crystal; space group; case; functional; remark; refractive index; birefringence; experiment
columbite cobalt niobate; -; using the r²SCAN-D3 relaxed structure; hybrid DFT (HSE06); on the structure from r²SCAN+D3, of the electrons alone, at long wavelengths; 2.24; 0.119; -
cadmium germanium phosphide chalcopyrite; -; geometry optimized with r2SCAN; r2SCAN with independent particles and G0W0's gap; at long wavelengths; 3.18; 0.00811; refractive index = 3.15 (chalcopyrite, at 10600 nm), size of the birefringence = 0.0135 (at 2100 nm, optically positive, prism)
orthorhombic gadolinium aluminate; -; -; HSE06+D3; of the electrons alone, at long wavelengths; 1.98; 0.0281; -
α-antimony telluride; -; cell and ions relaxed in r2SCAN+rVV10; hybrid DFT (HSE06); on the structure from r²SCAN+rVV10, of the electrons alone, at long wavelengths; 5.82; 1.53; refractive index = 9 (trigonal)
3R-copper aluminum oxide; -; -; PBE0; of the electrons alone, at long wavelengths; 2.13; 0.260; -
zincblende boron phosphide; F-43m, no. 216; -; DFT-PBE; of the electrons alone, at long wavelengths; 3.03; 0.000; refractive index = 3.251 (at 500 nm, 298 K)
double perovskite barium magnesium tungstate; -; -; HSE06+D3; of the electrons alone, at long wavelengths; 2.02; 0.000; -
CaSnSiO5; C2/c; -; RPBE; of the electrons alone, at long wavelengths; 1.86; 0.0523; refractive index = 1.784 (malayaite, at 589 nm, single value given for biaxial mineral)
CaF2; Fm-3m; on the r2SCAN structure; DFT-PBEsol; on the structure from r²SCAN, of the electrons alone, at long wavelengths; 1.52; 0.000; "refractive index = 1.44 (single crystal, at 430 nm); CaF2 (Fm-3m): size of the birefringence = 0.0025 (evaporated film, from columnar microstructure, optic axis normal to film)"
barium magnesium niobate; P-3m1, no. 164; cell and ions relaxed in r2SCAN+rVV10; DFT (r2SCAN); of the electrons alone, at long wavelengths; 2.12; 0.0323; -
phenakite (beryllium silicate); -; -; DFT (r2SCAN); of the electrons alone, at long wavelengths; 1.66; 0.0144; refractive index = 1.66 (at 589.3 nm), size of the birefringence = 0.016 (phenakite, single crystal, at 589 nm)
perovskite erbium orthoferrite; -; cell and ions relaxed in r2SCAN+rVV10; hybrid DFT (HSE06); on the structure from r²SCAN+rVV10, of the electrons alone, at long wavelengths; 2.23; 0.0576; -
orthorhombic lithium copper vanadate; -; -; BLYP; "it relaxed far from the starting structure; of the electrons alone, at long wavelengths"; 2.35; 0.584; -
BiMg2VO6; Pnma, no. 62; -; r2SCAN+D3; of the electrons alone, at long wavelengths; 1.95; 0.142; -
rock-salt RbF; Fm-3m; on the r2SCAN structure; r2SCAN with independent particles and HSE06's gap, at long wavelengths; -; 1.43; 0.000; refractive index = 1.398 (at 589.3 nm, immersion method)
γ-silver iodide; -; cell and ions relaxed in r2SCAN+rVV10; r2SCAN with spin-orbit coupling, by independent particles and with the shift to HSE06's gap, at 589 nm; -; 2.30; 0.000; "refractive index = 2.22 (sphalerite, at 589 nm); AgI (iodyrite, P63mc): size of the birefringence = 0.01 (single crystal, at 589 nm)"